DFT results

| formula | symmetry | system | theory | remark | result | experiment |
|---|---|---|---|---|---|---|
| BaCaMnO$_4$ | I4mm, No. 107 | - | DFT-HSE06 | - | largest spin moment on one atom 2.700 μB | - |
| MnGe$_4$Se$_5$ | I4, No. 79 | - | N12 | not the ground state | largest spin moment on one atom 4.091 μB | - |
| tetragonal DyCu2Si2 | I4/mmm | - | DFT-r2SCAN | - | largest spin moment on one atom 4.725 μB | ordered moment = 8.2 μB (for Dy, neutron powder diffraction) |
| RbLi2CrO4 | I-42m | spins ferromagnetic | LDA+U | - | largest spin moment on one atom 1.016 μB | - |
| Nb$_2$VMn$_3$ | P6$_3$/mmc, No. 194 | FM configuration | DFT-HSE06 | doubtful | largest spin moment on one atom 3.022 μB | - |
| ferrous selenide (FeSe) | P6$_3$/mmc, No. 194 | - | HSEsol | - | largest spin moment on one atom 3.285 μB | - |
| Ba$_2$MnNbO$_6$ | Fm$\bar{3}$m, No. 225 | ↑↓↑↓ spin stacking of (001) planes | DFT-HSE06 | - | largest spin moment on one atom 3.730 μB | - |
| chromium diarsenide (CrAs$_2$) | Pnn2, No. 34 | - | MN12-SX | - | largest spin moment on one atom 3.201 μB | - |
| oxygen (O) | P4$_2$/mnm, No. 136 | - | r2SCAN+rVV10 | - | largest spin moment on one atom 0.831 μB | - |
| CaGdIrPt | Amm2 | - | PBE0 | - | largest spin moment on one atom 6.909 μB | - |
| CdMnSSe | Pmm2, No. 25 | FM state | PBEsol+U+SOC | - | largest spin moment on one atom 4.555 μB; largest orbital moment on one atom, in size 0.004 μB | - |
| Cu$_2$MnHfS$_4$ | I$\bar{4}$2m, No. 121 | - | LMBJ | - | largest spin moment on one atom 4.226 μB | - |
| CoFeBi$_2$O$_8$ | Cmmm, No. 65 | pressure: 3 GPa | DFT-HSE06 | - | largest spin moment on one atom 2.481 μB | - |
| C$_8$H$_{12}$Cl$_4$N$_4$O$_2$V$_2$ | P$\bar{1}$, No. 2 | - | rVV10 | - | largest spin moment on one atom 0.674 μB | - |
| MgIrF$_6$ | R$\bar{3}$, No. 148 | - | DFT-HSE06 | - | largest spin moment on one atom 0.629 μB | - |
| ordered Ba$_{0.5}$Ca$_{2.5}$IrO$_6$ | P1, No. 1 | - | HLE16 | - | largest spin moment on one atom 1.533 μB | - |
| SrRuFeO6 | P-31c | -4.5% biaxial strain in the (0001) plane, other dimensions held | DFT-HSE06 | doubtful: two programs disagree under PBEsol | largest spin moment on one atom 2.594 μB; energy relative to the unstrained cell 59.76 meV/atom | - |
| MnRh$_2$SeO$_8$ | P2/m, No. 10 | - | DFT-HSE06 | - | largest spin moment on one atom 2.874 μB | - |
| Hf$_2$Fe$_2$RhPdAl$_2$ | P$\bar{4}$m2, No. 115 | - | DFT-PBEsol | doubtful | largest spin moment on one atom 0.542 μB | - |
| LiLa$_2$FeO$_6$ | R$\bar{3}$, No. 148 | - | LDA+U | not the ground state | largest spin moment on one atom 2.520 μB | - |
| BaNi4InO7 | F-43m | spins parallel | WC | - | largest spin moment on one atom 1.552 μB | - |
| Y$_2$Mo$_2$O$_7$ | Fd$\bar{3}$m, No. 227 | ε = +1.6% along [001], all other strain components zero | DFT-HSE06 | - | largest spin moment on one atom 1.806 μB | - |
| Y2CoAgO6 | R-3 | - | BEEF-vdW | doubtful | largest spin moment on one atom 0.812 μB | - |
| Rb$_2$CuCrCl$_6$ | P$\bar{3}$m1, No. 164 | uud spin arrangement | ωB97X | - | largest spin moment on one atom 2.898 μB; energy relative to the parallel start 0.250 meV per Cr atom | - |
| NiCO$_5$ | P1, No. 1 | AFM ↑↑↓↓ | DFT-HSE06 | - | largest spin moment on one atom 1.617 μB; energy relative to the parallel start 0.223 meV per Ni atom | - |
| Cs$_2$CuNiCl$_6$ | P$\bar{3}$m1, No. 164 | same cell size and shape as Rb$_2$CuNiCl$_6$ | DFT-HSE06 | - | largest spin moment on one atom 1.642 μB | - |
| Li$_2$MnTeO$_6$ | R3, No. 146 | 120° spin-spiral state | DFT-PBEsol | - | largest spin moment on one atom 2.616 μB; energy relative to the parallel start 0.926 meV per Mn atom | - |
| MnBeZn2S4 | I-42m | - | DFT-HSE06 | - | largest spin moment on one atom 4.456 μB; median energy of the optical transitions 8.064 eV | - |
| FrCsMnF$_5$ | Pmmm, No. 47 | same cell size and shape as FrRbMnF$_5$ | r2SCAN+rVV10 | - | largest spin moment on one atom 3.397 μB | - |
| CuBi$_2$F$_8$ | C2/m, No. 12 | - | DFT-PBEsol | - | largest spin moment on one atom 0.722 μB | - |
| Ca$_2$Cr$_2$O$_5$ | P4/mmm, No. 123 | same cell size and shape as Ca$_2$Ti$_2$O$_5$ | DFT-r2SCAN | doubtful | largest spin moment on one atom 2.409 μB | - |
| CNaO5Pu | P6_3/mmc | +2.4% biaxial strain in the (11-20) plane | DFT-r2SCAN | - | largest spin moment on one atom 2.420 μB; energy relative to the unstrained cell 3.964 meV/atom; mean in-plane stress, positive in tension 1.966 GPa | - |